DFT results

When cubic thallium monoiodide (Fm-3m) is calculated with r2SCAN+rVV10, the electron effective mass is 0.31 m_e.
When Cs2GeSe2S (C2/m) is calculated with r2SCAN+rVV10, the cell volume per atom is 36 Å^3/atom.
We ran r2SCAN meta-GGA on Sc4AsSeS2 (P2/m) and found that its hyperbolic bandwidth is 0.00 eV and its mean interband ε″ (800–2500 nm) is 17.
When perovskite thallium nickelate is calculated with r2SCAN+U, the cell volume per atom is 11 Å^3/atom. Measurements on it find a volume of 10.66 Å³/atom (diffraction).
When Y4RuIr3 (I4/mmm) is calculated with r2SCAN meta-GGA, the optical absorption per unit volume of a small spherical particle in water between 400 and 700 nm is 24 μm²/μm³ and the optical absorption per unit volume of a small spherical particle in water between 700 and 1350 nm is 4.6 μm²/μm³.
When orthorhombic CoIr3 (Pmmn) is calculated with r2SCAN meta-GGA, the Co–Ir nearest-neighbor distance is 2.65 Å and the Ir–Ir nearest-neighbor distance is 2.65 Å.
We ran HSE06 hybrid DFT on C14H7F4NO (P-1) and found that its calculated E_gap is 2.8 eV.
When orthorhombic Ba2RhSb (Amm2) is calculated with r2SCAN+rVV10, the Rh–Sb nearest-neighbor distance is 2.65 Å, the Ba–Sb nearest-neighbor distance is 3.30 Å and the Ba–Rh nearest-neighbor distance is 3.32 Å.